Calculated properties

r²SCAN predicts that CsY2InSe4 (Pm) has a bulk modulus B of 24 GPa.

r²SCAN predicts that a (11-22) slab of hexagonal MoSrN2 (#194) has a work function of 1.9 eV.

r²SCAN gives Ca7Ti6Al5 (P-4m2) a computed E_gap of 0.0 eV.

r²SCAN gives orthorhombic SiO2 (#36) a V/N of 17 Å^3/atom. When it is measured, the volume is 16.90 Å³/atom (150 K, diffraction).

r²SCAN predicts that rhombohedral Pt2PdBa (#166) has a total magnetic moment per atom of 0.0 μB/atom.

r²SCAN predicts that monoclinic Zr2Cr15Zn47N64 (#8) has a formation energy from the elements of -0.3 eV atom⁻¹.

r²SCAN gives tetragonal Al2Au2Th (#129) a computed E_gap of 0.0 eV.

r2SCAN+rVV10 predicts that a neutral Cd vacancy (V_Cd) in trigonal ordered Cd0.2Zn0.8Te (#156) has a net magnetic moment of the vacancy supercell relative to the pristine supercell of 0.00 Bohr magnetons.

HSE gives hexagonal Cu5RhSr6As6 (#189) a formation energy from the elements of -0.9 eV atom⁻¹.

r²SCAN gives orthorhombic Mg15CaO16 (#65) a r2SCAN full-QHA average linear CTE at 300 K of 11.8 ppm/°C and a proportion of the positive part of the thermal expansion coefficient α at 300 K cancelled by phonons with Grüneisen parameter γ < 0, from the r2SCAN functional of 0.00 %.

r²SCAN predicts that KAcS2 (R-3m) has a density of 4.39 g/cm3, an E_hull (compound itself excluded from the hull) of -98 meV per atom and an E_coh per atom of 4.76 eV atom⁻¹.

HSE gives rhombohedral Zn2Ca3As2Se2 (#166) a computed minimum direct energy gap of 1.67 eV and a computed band-gap energy (incl. SOC) of 1.56 eV.

r²SCAN predicts that a neutral N vacancy in Ti2W3N5 (Cm) has a net magnetic moment of the vacancy supercell relative to the pristine supercell of 0.00 Bohr magnetons.

HSE predicts that FeTi6N4 (Cmcm) has a computed E_gap of 0.0 eV.

r2SCAN+rVV10 gives the (101) surface of PbSbTeSeI (Pnma) a γ_surf of 0.2 J m⁻².

HSEsol gives hexagonal Tl3AsO4 (#173) a V/N of 21 Å^3/atom.

r²SCAN gives MoSi14PN32 (P1) a total magnetic moment per atom of 0.0 μB/atom.

r2SCAN+rVV10 predicts that rhombohedral CdLi2As4O12 (#148) has a computed minimum direct energy gap of 3.96 eV.

r2SCAN+rVV10 gives a (01-12) slab of trigonal NiTe3 (#164) (spin polarisation off) a γ_surf of 0.4 J m⁻².

HSE predicts that orthorhombic InScCu2Ba3O5Te2 (#63) has a computed minimum direct energy gap of 2.04 eV, a computed band-gap energy (incl. SOC) of 1.80 eV, a density of 6.49 g/cm3 and an E_hull (compound itself excluded from the hull) of -9 meV per atom.

r²SCAN predicts that tetragonal Al2Os2Si (#123) has a computed E_gap of 0.0 eV.

r²SCAN gives tetragonal CdSiI2F4 (#82) a total magnetic moment per atom of 0.0 μB/atom.

r²SCAN predicts that triclinic TiGa4Sc2CdO12 (#2) has a V/N of 12 Å^3/atom.

r²SCAN predicts that HfPtSi (Pnma) has a computed E_gap of 0.0 eV.